Simulation summary

AlB2-type CrB2, (11-20) biaxial strain, ε = +0.75% | SOGGA | average volume per atom: 7.4 Å³ per atom; vs measured: unstrained CrB2 (P6/mmm): volume 7.82 Å³/atom (diffraction)
Hf2WN3 (space group Immm) | PET-MAD-S 1.6 (machine-learned potential) | ΔHf: -1.23 eV per atom
AuSiP2 (space group P-4m2) | r2SCAN-L | near-Fermi-level density of states (DOS, window half-width ≈ 0.2 eV): 0.424 states/eV per atom | ⟨vF⟩: 3.941 10⁵ m/s
Pt4SiP (space group R-3m) | optB88-vdW | near-Fermi-level density of states (DOS, window half-width ≈ 0.2 eV): 0.839 states/eV per atom